DFT results

HSE06 hybrid DFT run on La₁₁Y₅O₂₄ in C2 finished: calculated minimum direct band gap = 4.82 eV, calculated Eg (with SOC) = 4.60 eV
GW (G0W0@HSE06) run on HgInAsSe in R3m finished: calculated minimum direct band gap = 0.30 eV, quasiparticle renormalization factor Z at the VBM = 0.73, Z_CBM = 0.75
HSE06 hybrid DFT run on rocksalt silver bromide finished: calculated minimum direct band gap = 3.77 eV, calculated Eg (with SOC) = 1.95 eV; vs experiment: band gap 2.68 eV; AgBr (phase not stated): smallest direct gap 4.44 eV (4.2 K, exciton peak plus binding energy, optical absorption)
HSE06 hybrid DFT run on ordered Cs₀.₆Na₀.₄Br in Immm finished: calculated minimum direct band gap = 5.38 eV, calculated Eg (with SOC) = 5.22 eV, calculated lowest direct bandgap including spin-orbit interaction = 5.22 eV
HSE06 hybrid DFT run on Ba₃GaO₅ in I4/mcm finished: calculated minimum direct band gap = 0.30 eV
HSE06 hybrid DFT run on Tl2MgCoF6 in Fm-3m finished: calculated minimum direct band gap = 5.00 eV, calculated Eg (with SOC) = 4.99 eV
HSE06 hybrid DFT run on Na₂LiGaP₂ in Cmce finished: calculated minimum direct band gap = 2.22 eV, calculated Eg (with SOC) = 2.21 eV
HSE06 hybrid DFT run on half-Heusler ScPdSb in F4̄3m finished: calculated minimum direct band gap = 1.42 eV, calculated Eg (with SOC) = 0.39 eV, calculated lowest direct bandgap including spin-orbit interaction = 1.37 eV; vs experiment: band gap 0.23 eV
HSE06 hybrid DFT run on C11H15N5O6 in P21 finished: calculated minimum direct band gap = 2.85 eV, calculated Eg (with SOC) = 2.85 eV
HSE06 hybrid DFT run on Ba₅Y₈Ni₄O₂₁ in I4/m finished: calculated minimum direct band gap = 3.44 eV
r2SCAN meta-GGA run on LiSbS₂ in R3̄ finished: calculated minimum direct band gap = 1.94 eV, calculated Eg (with SOC) = 1.55 eV
GW (G0W0@r²SCAN) run on Rb2Pb(SeO4)2 in R-3m finished: calculated minimum direct band gap = 6.96 eV, quasiparticle renormalization factor Z at the VBM = 0.79, Z_CBM = 0.84, calculated Eg (with SOC) = 6.16 eV, calculated lowest direct bandgap including spin-orbit interaction = 6.53 eV
HSE06 hybrid DFT run on MoO₃ (molybdenum(VI) oxide) in Pc finished: calculated minimum direct band gap = 3.75 eV, calculated Eg (with SOC) = 3.61 eV; vs experiment: MoO3 (orthorhombic alpha-MoO3, Pnma): smallest direct gap 3.2 eV (nanostructure, diffuse reflectance spectroscopy), band gap 3.2 eV
HSE06 hybrid DFT run on Na3Ag3CdCl8 in R-3m finished: calculated minimum direct band gap = 4.15 eV, calculated Eg (with SOC) = 4.11 eV
HSE06 hybrid DFT run on BaTbIO₆ in P312 (remark: 4f levels left out) finished: calculated minimum direct band gap = 4.07 eV, calculated Eg (with SOC) = 4.06 eV, calculated lowest direct bandgap including spin-orbit interaction = 4.06 eV
HSE06 hybrid DFT run on C₂₂H₂₃ClN₂O₃ in P1 finished: calculated minimum direct band gap = 4.17 eV, calculated Eg (with SOC) = 4.11 eV
HSE06 hybrid DFT run on Ca₃BiP in Pnma finished: calculated minimum direct band gap = 1.45 eV, calculated Eg (with SOC) = 1.11 eV, calculated lowest direct bandgap including spin-orbit interaction = 1.11 eV
HSE06 hybrid DFT run on half-Heusler TmAuSn (remark: 4f levels left out) finished: calculated minimum direct band gap = 1.47 eV
HSE06 hybrid DFT run on Li2Ni3TeO8 in C2/m finished: calculated minimum direct band gap = 2.07 eV, calculated Eg (with SOC) = 1.79 eV
HSE06 hybrid DFT run on Cs₂TiSe₄ in C2/m finished: calculated minimum direct band gap = 2.53 eV, calculated Eg (with SOC) = 2.48 eV
HSE06 hybrid DFT run on C₁₀H₁₁N₃O₄ in P1̄ finished: calculated minimum direct band gap = 3.98 eV, calculated Eg (with SOC) = 3.91 eV
HSE06 hybrid DFT run on C18H15NO4 in P-1 finished: calculated minimum direct band gap = 2.86 eV, calculated Eg (with SOC) = 2.71 eV
HSE06 hybrid DFT run on Rb2Cd2PdCl8 in C2/m finished: calculated minimum direct band gap = 3.39 eV, calculated Eg (with SOC) = 3.33 eV
HSE06 hybrid DFT run on BaCoRuO6 in P312 finished: calculated minimum direct band gap = 1.49 eV